Computed values

Gd3VO6 (space group Cmc21) was studied in DFT (r2SCAN), where its modulus of rigidity equals 57 GPa and its modulus of elasticity equals 151 GPa.
Within G₀W₀@r²SCAN, with the vacuum from r²SCAN, a (112) slab of Zr3GeO8 (space group No. 121) (remark: from the mean of two faces 0.8 eV apart) is found to have a G0W0 ionization potential of 8.95 eV and a depth of the G0W0 quasiparticle conduction band edge below the vacuum level of 2.80 eV.
Nb4Ru2PdTe12 (space group No. 12) was studied in r²SCAN+rVV10, where its interlayer slip barrier per unit area equals 5.87 meV Å⁻² and its interlayer sliding barrier (at the harder gap if there are two) equals 5.87 meV Å⁻².
Within DFT (r2SCAN), Fe3Se4 (space group C2/m) is found to have a modulus of rigidity of 15 GPa and a modulus of elasticity of 39 GPa.
Within hybrid DFT (HSE06), ScLuN2 (space group No. 166) is found to have a calculated Eg^dir of 1.73 eV and a calculated band gap in the presence of spin-orbit coupling of 0.80 eV.
A (02-21) slab of Cu2Ni15Y2 (space group No. 166) was studied in DFT (r2SCAN), where its surface energy equals 2.16 J m-2.
In16CdCa7O32 (space group No. 215) was studied in r²SCANh, where its total magnetic moment per atom equals 0.00 μ_B/atom.
A neutral nitrogen vacancy in InSc3N2 (space group No. 194) was studied in DFT (r2SCAN), where its total magnetic moment difference (cell with one vacancy minus perfect cell) equals 0.00 μB.
Within DFT (r2SCAN), the (100) surface of BaGaAlTe4 (space group P4/nbm) (remark: on (100), nearest to Ga and Te) is found to have an Ea(H2* dissociation, r2SCAN) of 1.48 eV, a dissociative adsorption barrier of gas-phase H2 (r2SCAN) of 1.388 eV and a r2SCAN transition-state energy for H2 dissociation of 1.39 eV.
Within r²SCAN+rVV10, Pd3YS4 (space group No. 223) is found to have a bulk elastic modulus of 120 GPa.
Within hybrid DFT (HSE06), CaBi2O7B2 (space group No. 62) is found to have an enthalpy of formation of -2.12 eV/atom.
A (20-1) slab of cesium tungstate (Cs2WO4) (space group No. 12) was studied in r²SCAN+rVV10, where its surface energy equals 0.25 J m-2.
Within DFT (r2SCAN), InBaAs (space group No. 129) is found to have a volume per atom of 35.3 Å^3/atom.
Within r²SCAN+U, cubic hafnium pyrovanadate (space group No. 205) is found to have a theoretical density of 3.73 g/cm³ and an energy above the convex hull of competing phases of -39 meV per atom.
Within DFT (r2SCAN), the (111) surface of Ba4OF6 (space group P42/nmc) is found to have a surface energy of 0.49 J m-2.
Ag32HfSc31 (space group No. 229) was studied in DFT (r2SCAN), where its bulk elastic modulus equals 90 GPa.
Within DFT (r2SCAN), ferroelectric LiTaO3 (space group R3c) is found to have a volume per atom of 10.5 Å^3/atom. In the lab, LiTaO3 (R3c) shows a volume of 10.56 Å³/atom (diffraction).
Within the Bethe-Salpeter equation (on r²SCAN's bands), wolframite indium tantalate (space group No. 13) (gap: G0W0) is found to have a Bethe-Salpeter binding energy Eb of the first singlet exciton of 0.736 eV, a first bright exciton energy above S1 of 100 meV, an energy of the first non-dark singlet exciton relative to the lowest singlet of 100 meV, a total oscillator strength of the first bright excitonic transition of 0.17 per nm³, a f_osc (first bright exciton, optimal polarization) of 0.5 per nm³ and an energy of the lowest singlet exciton relative to the lowest triplet of 131.5 meV.
Mg2ZnTe3 (space group Cc) (start: r²SCAN) was studied in G₀W₀@r²SCAN, where its minimum over k of Ec(k) − Ev(k) in r2SCAN-based G0W0 equals 3.53 eV and its difference between the direct and fundamental band gaps (G0W0 from r2SCAN) equals 0.00 eV.
GeSi2As3 (space group No. 12) was studied in r²SCAN+D4, where its enthalpy of formation equals -0.10 eV/atom.
3R-niobium disulfide (NM calculation) was studied in r²SCAN+D4, where its theoretical density equals 4.38 g/cm³ and its D(EF) equals 0.935 per eV per atom. When NbS2 (rhombohedral, R3m) is measured, the density is 4.4 g/cm³ (298 K).
Y24Cu7CrO48 (space group P-1) was studied in r²SCANh, where its calculated band gap equals 1.44 eV.
gamma-tungsten oxide (W18O49) was studied in DFT (r2SCAN), where its theoretical density equals 7.70 g/cm³, its energy above the convex hull of competing phases equals -2 meV per atom, its crystal binding energy relative to isolated atoms equals 6.52 eV/atom and its D(EF) equals 0.18 per eV per atom. When it is measured, the density is 7.78 g/cm³ (monoclinic, X-ray density).
Ti2MnFe3 (space group P63/mmc) was studied in DFT (r2SCAN), where its total magnetic moment per atom equals 1.16 μ_B/atom.